{"formula": "pyrophanite (manganese(II) titanate)", "xc": "DFT-PBE", "formation energy [eV/atom]": -2.44, "measured": "formation enthalpy = -1359 kJ/mol (298 K, Kubaschewski's thermochemical tables)"}
{"formula": "ScInGa₂O₆", "sg": "P3̄m1, No. 164", "xc": "DFT-PBE", "remark": "doubtful: it includes the strain energy of another functional's geometry", "formation energy [eV/atom]": -2.15}
{"formula": "anti-ThCr2Si2-type La₂BiO₂", "xc": "DFT-PBEsol", "formation energy [eV/atom]": -2.76}
{"formula": "SnCdSeTe", "sg": "P4/nmm, No. 129", "xc": "DFT (r2SCAN)", "remark": "doubtful: it includes the strain energy of another functional's geometry", "formation energy [eV/atom]": -0.40}